First-principles data

formula  space group  system  functional  remark  result  experiment
B2NP  P3m1  -  HSE  -  calculated minimum vertical band gap 1.848 eV  -
Pb2MoO5  C2/m  -  r²SCAN  without LO-TO splitting  highest phonon wavenumber at q = 0 (without LO–TO splitting) 912 1/cm  -
rosiaite-type lead metaantimonate  -  (11-20) in-plane biaxial strain of +1.5%, no out-of-plane cell relaxation  r2SCAN0  doubtful: the step to a band edge, which was taken from another method's bands, may not hold here  calculated electronic band gap 4.2 eV  PbSb2O6 (P-31m): optical gap = 3.54 eV (taking the edge as indirect, at an unstated temperature, by diffuse reflectance, on a powder)
gallium(II) selenide  -  isolated sheet  r²SCAN  -  electron affinity (EA) 3.6 eV  -
Pb2Pd  I4/mmm  -  PBE+D3(BJ)  -  elastic stiffness constant C13 51.39 GPa; elastic stiffness constant C33 71.95 GPa; elastic stiffness constant C44 8.97 GPa; polycrystalline Poisson's ratio ν (Hill average) 0.398; longitudinal wave velocity of the polycrystalline aggregate 2.558 km s⁻¹; transverse elastic wave velocity in the polycrystal 1.055 km s⁻¹  -
Co3Ag3Sn2  R3m  collinear AFM, moments changing sign from one (10-10) plane to the next  GGA-PBE  -  electronic DOS in a window of about ±0.4 eV centered on the Fermi energy 0.977 states/eV per atom; largest on-site spin moment 1.488 μB; E − E(FM start) -8.68 meV per Co atom  -
BST 50/50  Fm-3m  (001) in-plane biaxial strain of +1.5%  GGA-PBE  -  ρ 5.347 g/cm^3; average nearest-neighbor distance 2.165 angstrom; minimum distance from O to its nearest neighbors 1.975 angstrom; maximum first-shell O–neighbour separation r_max 2.024 angstrom; ε_zz (z normal to the (001) plane) -0.968 %  -
BaBiO2Br  I4mm  uniaxial strain ε = -2% along [110]  HSE06@PBE  -  calculated minimum vertical band gap 3.709 eV  -
Na2BiAsSnS6  P3  -  LDA  -  ΔH_f -0.6 eV per atom  -
YFe3  R-3m  -  GGA-PBEsol  -  volume 14 Å³ per atom  -
Cu2VSiO5  P2_1  -  PBE+U  -  net magnetization 0.2 μB/atom  -
Hf8Al4CN3  P-3m1  -  GGA-PBEsol  -  volume 16 Å³ per atom  -